| formula | symmetry | system | lab value | functional | remark | E_vac − E_CBM [eV] |
|---|---|---|---|---|---|---|
| N2S2Sr5 | #12 | (100) facet, 11.3 Å slab | - | optB88-vdW | - | 2.4 |
| SSe3Sn2 | #8 | freestanding sheet, 2 layers thick | - | LAK | doubtful | 4.9 |
| CdZn4Te5 | I-4 | (100) surface, 9.7 Å film | - | HSE06 hybrid DFT | - | 3.6 |
| BaAgSbSe3 | P21/m | (001) surface, 9.0 Å film | - | r2SCAN meta-GGA | - | 3.9 |
| BaF4Mg | - | (010) slab, thickness t ≈ 7 Å | - | DFT-LDA | - | 2.0 |
| BaSrTe2 | #123 | (110) facet, 6.8 Å slab | - | DFT-LDA | - | 2.8 |
| Hg2Se5Zn3 | #44 | (100) facet, 4.1 Å slab | - | DFT (PBEsol) | - | 3.8 |
| As2B4PSb | #160 | (11-20) facet, 3.4 Å slab | - | r²SCAN+rVV10 | - | 4.1 |
| MgPbSSe | P-6m2 | (11-20) surface, 10.0 Å film | - | HSE06 hybrid DFT | - | 3.8 |
| Ag2Se3Sn | #36 | (010) facet, 3.7 Å slab | - | HSEsol | - | 4.0 |
| Se2Zr | #166 | freestanding sheet, 2 layers thick | Se2Zr (P-3m1): electron affinity 5.02 eV ((001) face, photoemission threshold minus known band gap) | DFT-LDA | - | 5.5 |
| Ba2O4Si | #11 | (010) facet, 5.7 Å slab | - | r²SCAN+D4 | - | 0.8 |
| N6Sr | #70 | (010) facet, 11.5 Å slab | - | DFT (PBEsol) | - | 2.3 |
| NNb | #109 | (110) facet, 5.1 Å slab | - | LAK | - | 2.8 |
| KAuCl2 | C2/m | (010) surface, 14.8 Å film | - | DFT-LDA | - | 2.6 |
| Cd2SSe2Zn | #156 | (11-20) facet, 4.1 Å slab | - | r²SCAN+D4 | - | 3.6 |